DFT results

In the lab, unstrained MnCo2Si (L21, Fm-3m) shows an ordered moment of 3.6 μB (for Mn). Within PBEsol, full-Heusler MnCo2Si (lattice fixed to that of MnCo2Ge) is found to have a density of states within about 0.2 eV of the Fermi level of 0.322 states/eV per atom, a mean Fermi velocity of 4.923 10⁵ m/s, a spin polarisation near the Fermi level of 99.39 % and a largest spin moment on one atom of 2.902 μB.
K2NiF6 (Fm-3m) was studied in vdW-DF-cx, where its computed smallest direct gap equals 1.561 eV.
Within PBE, Au2SbCl (R3m) is found to have a density of states within about 0.2 eV of the Fermi level of 0.294 states/eV per atom and a mean Fermi velocity of 6.091 10⁵ m/s.
Experiment gives TiO2 (anatase, I41/amd) a smallest direct gap of 3.98 eV (experiment quoted from earlier work). Within GW (G0W0@PBEsol), baddeleyite-type TiO2 (P21/c) is found to have a computed smallest direct gap of 3.760 eV.
SnGeO4 (P2/c) (-1% biaxial strain in the (001) plane) was studied in PBE, where its lattice constant a equals 4.572 Å, its lattice constant b equals 5.546 Å, its lattice constant c equals 5.102 Å, its density equals 6.562 g/cm³, its mean distance to the nearest neighbour equals 1.929 Å and its shortest distance from Ge to its first shell of neighbours equals 1.874 Å.
Nb2TiRe (P2/m) was studied in PET-OMAD-S (machine-learned potential), where its volume equals 16.2 Å³/atom.
Within PBE, Ir2NiCu (P-6m2) (remark: doubtful) is found to have a density of states within about 0.2 eV of the Fermi level of 1.492 states/eV per atom and a largest spin moment on one atom of 0.728 μB.
Within revPBE, a sheet of PtTe2 (+4% biaxial strain in its plane) is found to have a lowest optical phonon at the zone centre (negative if imaginary) of 116.5 cm⁻¹.
As measured, unstrained BaB2ZrO6 (R3c) has a volume of 13.07 Å³/atom (diffraction). Within PBEsol, BaB2ZrO6 (R-3) (+1% biaxial strain in the (0001) plane) is found to have a volume of 13.0 Å³/atom.
Within r2SCAN, SnCdTeSe (P1) (lattice fixed to that of SnGeTeSe) is found to have a density of states within about 0.2 eV of the Fermi level of 0.180 states/eV per atom.
Within PBE+D3(BJ), TiTaSnTe6 (P3m1) (4 GPa) is found to have a lattice constant a of 3.672 Å, a lattice constant c of 19.18 Å, a density of 8.254 g/cm³, a mean distance to the nearest neighbour of 2.812 Å and a mean distance from the Te site to its 3 nearest neighbours of 2.813 Å.
Measurements on ZnSiO3 (phase not stated) find a formation enthalpy of -294.6 kcal/mol (298 K). ZnSiO3 ilmenite was studied in SevenNet-0 (machine-learned potential), where its formation energy equals -2.16 eV/atom.
Ti2Co3Al3 (P-4m2) (+0.75% (001) biaxial strain) was studied in EAM (force field) (remark: doubtful: it relaxed to a cell whose proportions differ from the given one's by over 8%), where its energy relative to the unstrained cell equals 0.581 meV/atom and its mean in-plane stress, positive in tension equals 0.828 GPa.
Pb2ZrTiO6 (Imm2) was studied in MACE-MPA-0 (machine-learned potential) (remark: without LO-TO splitting), where its highest zone-center phonon frequency equals 759 cm-1.
Within PBE, GeBi2S2Te2 (Imm2) is found to have a formation energy of -0.13 eV/atom.
GeC (Pm) was studied in PET-OMat-S (machine-learned potential), where its volume equals 12.7 Å³/atom.